Computed values

orthorhombic KSc2F7 (space group Cmmm) by r2SCAN => lattice constant a 6.525 Å, lattice constant b 10.59 Å, lattice constant c 4.043 Å, density 3.115 g/cm³, mean distance to the nearest neighbour 2.133 Å
Nb2Cr3Mo (space group R-3m) by r2SCAN => lattice constant a 4.960 Å, lattice constant c 12.35 Å, density 8.284 g/cm³, mean distance to the nearest neighbour 2.627 Å, shortest distance from Nb to its first shell of neighbours 2.907 Å, longest distance from Nb to its first shell of neighbours 3.063 Å
hexagonal NbIrCo (space group P6_3/mmc), under 8 GPa pressure by r2SCAN => lattice constant a 4.196 Å, lattice constant c 5.293 Å, density 14.16 g/cm³, mean distance to the nearest neighbour 2.497 Å, shortest distance from Co to its first shell of neighbours 2.422 Å, longest distance from Co to its first shell of neighbours 2.760 Å
monoclinic C2H3HgClN (space group P2_1/m) by r²SCAN+D3(BJ) (remark: doubtful) => lattice constant a 4.329 Å, lattice constant b 5.329 Å, lattice constant c 9.585 Å, β of the conventional cell 90.95 °
Ba2LaTaO6 (space group R-3) by r2SCAN => lattice constant a 6.156 Å, lattice constant c 14.80 Å, density 7.079 g/cm³, mean distance to the nearest neighbour 2.184 Å, mean distance from Ba to its 3 nearest neighbours 2.717 Å
rhombohedral potassium lanthanum sulfide (space group R-3m), under uniaxial strain of +3% in the [1-100] direction by r2SCAN => lattice constant a 4.381 Å, lattice constant c 21.76 Å, density 3.398 g/cm³, mean distance to the nearest neighbour 3.004 Å, shortest distance from S to its first shell of neighbours 2.917 Å, longest distance from S to its first shell of neighbours 3.304 Å; vs measured: unstrained KLaS2 (R-3m): a = 4.265 Å (X-ray diffraction)
orthorhombic NbMo2 (space group Cmme) by r2SCAN => lattice constant a 3.188 Å, lattice constant b 4.541 Å, lattice constant c 13.56 Å, density 9.640 g/cm³, mean distance to the nearest neighbour 2.724 Å
tetragonal ZrPt5Sb (space group P4/mmm) by r2SCAN => lattice constant a 4.024 Å, lattice constant c 7.662 Å, density 15.91 g/cm³, mean distance to the nearest neighbour 2.755 Å
trigonal HgZn2S2Te (space group P3m1) by r2SCAN => lattice constant a 4.077 Å, lattice constant c 20.38 Å, density 5.923 g/cm³, mean distance to the nearest neighbour 2.437 Å
Be2Hg2ZnS5 (space group I-4m2), -3.6% uniaxial strain along [110] by r2SCAN => lattice constant a 3.688 Å, lattice constant c 28.52 Å, density 5.530 g/cm³, mean distance to the nearest neighbour 2.276 Å, shortest distance from Hg to its first shell of neighbours 2.536 Å, longest distance from Hg to its first shell of neighbours 2.538 Å
orthorhombic Al2B3N5 (space group Imm2) by r2SCAN => lattice constant a 2.759 Å, lattice constant b 13.72 Å, lattice constant c 4.001 Å, density 3.429 g/cm³, mean distance to the nearest neighbour 1.638 Å, shortest distance from Al to its first shell of neighbours 1.825 Å
monoclinic Ga4N3P (space group Cm) by r2SCAN => lattice constant a 12.41 Å, lattice constant b 3.352 Å, lattice constant c 5.802 Å, density 5.460 g/cm³, mean distance to the nearest neighbour 2.010 Å, β of the conventional cell 117.6 °
orthorhombic SrPdSb (space group Cmcm) by r2SCAN => lattice constant a 4.534 Å, lattice constant b 7.823 Å, lattice constant c 9.290 Å, density 6.366 g/cm³, mean distance to the nearest neighbour 2.904 Å, mean distance from Sb to its 3 nearest neighbours 2.613 Å
orthorhombic Si7C (space group Pmm2), under uniaxial strain of -1.6% in the [100] direction by r2SCAN => lattice constant a 3.577 Å, lattice constant b 7.362 Å, lattice constant c 5.191 Å, density 2.534 g/cm³, mean distance to the nearest neighbour 2.133 Å, shortest distance from Si to its first shell of neighbours 1.937 Å
trigonal BaSrCa2O2S2 (space group P3m1) by HSE06 => lattice constant a 4.177 Å, lattice constant c 13.03 Å, density 3.384 g/cm³, mean distance to the nearest neighbour 2.391 Å
orthorhombic Mg2Cd2HgTe5 (space group Imm2), under biaxial strain of +1.6% in the (100) plane by r2SCAN => lattice constant a 4.565 Å, lattice constant b 23.46 Å, lattice constant c 6.595 Å, density 5.227 g/cm³, mean distance to the nearest neighbour 2.827 Å, shortest distance from Hg to its first shell of neighbours 2.862 Å